DFT results

GW (G0W0@PBE) gives trigonal Na3InCl6 a calculated E_g^dir of 6.618 eV.
TM predicts that a neutral Ir vacancy (6-fold site) in Ir3Ni5Si8 in Cm (periodic cell with 32 atoms) has a mean density of states in a window of roughly ±0.4 eV centred on E_F of 0.250 states/eV per atom.
DFT-r2SCAN gives AlNbO4 (010) in C2/c (15.1 Å thick film) an electron affinity of 4.18 eV.
HISS gives a two-dimensional (2D) nanosheet of ordered WS1.5Te0.5 in Cm (1-layer slab) (remark: doubtful) an ionization potential of 6.41 eV.
DFT-r2SCAN predicts that the (110) surface of GaAl2P3 in Cmc21 (7.6 Å film) has an ionization potential of 5.96 eV.
DFT-PBEsol gives Te replacing Mo in wolframite-type MgMoO4 (1 of 4 replaced) a calculated largest gap near E_F of 2.526 eV and a calculated gap between the highest occupied and lowest unoccupied levels of 2.526 eV. As measured, MgMoO4 (C2/m) has an optical gap of 4.97 eV (the energy at which the edge's Urbach tails converge, from 100 to 500 K, by optical absorption, on a single crystal).
DFT (LDA) gives NiGaSi2O6 in R3 a magnetization M of 0.12 μ_B/atom.
DFT-HSE06 gives SrCa2Zn2Ga2 in R-3m a calculated band gap E_g of 0.00 eV.
TASK gives CaCuPtO4 in Imma a maximum site-projected spin moment of 0.610 Bohr magnetons and a median energy of optical excitations of 6.154 eV.
DFT-HSE06 gives Cu2HgGeS2Te2 (110) in Fmm2 (11.6 Å thick film) (remark: doubtful: it includes the strain energy of another functional's geometry) a γ_surf of 0.27 J m⁻².
PBEsol+SOC gives TaNbMoMn (110) in P4mm (6.6 Å thick film) (remark: doubtful: it includes the strain energy of another functional's geometry) a γ_surf of 3.01 J m⁻².
DFT-r2SCAN predicts that Ba2Sr3CaO6 in C2 has a heat of formation of -2.93 eV/atom.
DFT-HSE06 gives CaPdCuZn in R3m a mean density of states in a window of roughly ±0.2 eV centred on E_F of 0.341 states/eV per atom and a Fermi velocity averaged over the Fermi surface of 9.429 10⁵ m/s.
DFT-r2SCAN gives a (100) film of BaAg2Ge2 (about 9 Å thick, with Cd for the outermost Ag) an E_vac − E_F of 3.55 eV.
DFT-r2SCAN predicts that a film with its surfaces parallel to the (10-10) planes of MgPd3Cu2 (approx. thickness: 7 Å, orientation: {211} (parent cubic basis)) (remark: doubtful) has an E_vac − E_F of 4.63 eV.
DFT-PBEsol predicts that a neutral Na vacancy in Na2WO4 in Fd-3m (28-atom cell) has a net μ_spin per cell of 0.999 Bohr magnetons and a maximum site-projected spin moment of 0.088 Bohr magnetons.
HSE06@PBE gives Li2S (11-20) in P6_3/mmc (5.8 Å thick film) a calculated E_g^dir of 3.948 eV.
DFT (LDA) gives Sr replacing Ca in CaAgAsO4 in I-4 (1 of 4 replaced) a calculated largest gap near E_F of 1.523 eV and a calculated gap between the highest occupied and lowest unoccupied levels of 1.523 eV.
DFT-r2SCAN gives Ge replacing N in ZnN2O6 in Pa-3 (1 of 8 replaced) an a-axis length of 7.594 Å, a mean dopant-site bond length (CN = 3) of 1.688 Å and a ΔV/V (per-atom volumes) of 4.191 %.
DFT-HSE06 gives Hf replacing Ti in C11b Ti2Pd (1 of 18 replaced) a substitution energy of 0.11 eV.
HSEsol gives GdCd3 (10-10) in P6_3/mmc (11.4 Å thick film) a degree of spin polarisation around E_F of 3.59 % and a maximum site-projected spin moment of 7.340 Bohr magnetons.
PBEsol+DMFT gives MgRuGa2 (010) in P2_1/c (3.7 Å thick film) a largest long-lived d-shell local moment in the paramagnetic state of 0.138 Bohr magnetons, a max. instantaneous d moment of 1.423 Bohr magnetons and a quasiparticle mass renormalization of 1.119.
DFT-HSE06 gives ErPtSb in F-43m (remark: doubtful) a calculated band gap E_g of 0.61 eV.
DFT-PBEsol predicts that a film with its surfaces parallel to the (10-10) planes of Ti2NiAl3 (slab thickness of about 9 Å, surface indexed in the ordered cell) has a magnetization M of 0.18 μ_B/atom.
DFT-PBEsol gives Cu8In in Immm a mean density of states in a window of roughly ±0.4 eV centred on E_F of 0.307 states/eV per atom.
DFT-r2SCAN gives the (100) surface of CsRbBr2F2 in I4mm (8.3 Å film) an electron affinity of 2.96 eV.
DFT-r2SCAN predicts that Ba2ZrSnO6 in Fm-3m has an average volume per atom of 14.5 Å^3/atom.
DFT-HSE06 gives Co replacing Cu in T′-phase La2CuO4 (1 of 5 replaced) (remark: doubtful: the cells may be in different spin or electronic states, so their differences needn't come from the stated change) a substitution energy of -2.42 eV.
DFT-HSE06 predicts that La5NO2Se2S2 in C2/m (remark: doubtful: it includes the strain energy of another functional's geometry) has a formation energy referenced to the C2/m phases of La5NO2S4 and La5NO2Se4 of -3.044 meV atom⁻¹.
vdW-DF-cx gives Au replacing Sn in SnAl4O7 in Pmn2_1 (1 of 4 replaced) (remark: doubtful: it includes the strain energy of another functional's geometry) a substitution energy of 5.02 eV.
DFT-HSE06 gives ordered Ba0.75Ca0.25 (110) in P4/mmm (13.5 Å thick film) a calculated band gap E_g of 0.00 eV.
DFT-r2SCAN predicts that YSc2Zn in P4mm has a mean density of states in a window of roughly ±0.4 eV centred on E_F of 1.282 states/eV per atom.